Calculated properties

| compound | space group | system | observed | theory | result |
|---|---|---|---|---|---|
| ZrPtS2Se2 | No. 12 | +1% equibiaxial strain in (100) | - | DFT-LDA | mean atomic volume 20.3 Å³ per atom |
| ZrS2 | - | ultrathin sheet | - | GGA-PBEsol | mean 2D Young's modulus 77.60 N/m |
| ordered In0.4Ga0.2Al0.4P | No. 160 | +0.5% equibiaxial strain in (10-10) | - | PET-MAD-S 1.6+D3(BJ) (machine-learned potential) | total energy per atom referenced to zero strain 0.551 meV/atom; mean in-plane stress (negative in compression) 0.752 GPa |
| cubic BAs | No. 216 | - | volume = 13.63 Å³/atom (diffraction) | DFT-LDA | mean atomic volume 13.4 Å³ per atom |
| ZrMoN2 | P-3m1 | - | - | PW91 | N(E) within ~0.2 eV of EF 0.317 states/eV per atom; Fermi-surface average of vF 3.584 10⁵ m/s |
| ordered W0.25Mo0.75Se2 | No. 187 | - | - | rVV10 | mass density 7.120 g/cm^3; average nearest-neighbor distance ⟨dNN⟩ 2.575 Å; cell parameter a 3.361 Å; unit cell dimension c 26.31 Å; average distance from the Se site to its 3 nearest neighbors 2.575 Å |
| Ti2CN | No. 166 | pressure: 5 GPa | - | GGA-PBEsol | N(E) within ~0.2 eV of EF 0.316 states/eV per atom; Fermi-surface average of vF 6.237 10⁵ m/s |
| ordered Ga0.5Al0.5N | No. 156 | -1% equibiaxial strain in (0001) | - | HSE06@PBE | calculated Eg^dir 3.775 eV |